GGA-PBEsol gives InAuLi2 [F-43m] a density of 8.125 g/cm³, a mean distance to the nearest neighbour of 2.786 Å, a lattice constant a of 6.433 Å and a mean distance from the In site to its 8 nearest neighbours of 2.786 Å. In experiments on it, a = 6.466 Å (diffraction). GGA-PBE gives In2GaBN4 [Pm] a density of 6.150 g/cm³, a mean distance to the nearest neighbour of 1.815 Å, a lattice constant a of 5.348 Å, a lattice constant b of 3.317 Å, a lattice constant c of 5.575 Å and a β of the conventional cell of 91.28 °. GGA-PBEsol predicts that SiSn [P63mc] has a density of 4.538 g/cm³, a mean distance to the nearest neighbour of 2.590 Å, a lattice constant a of 4.222 Å, a lattice constant c of 6.960 Å and a mean distance from the Sn site to its 4 nearest neighbours of 2.594 Å. r²SCAN predicts that SiGeO4 [Pnc2] has a density of 5.425 g/cm³, a mean distance to the nearest neighbour of 1.780 Å, a lattice constant a of 4.639 Å, a lattice constant b of 4.196 Å, a lattice constant c of 5.181 Å and a mean distance from the Si site to its 6 nearest neighbours of 1.802 Å.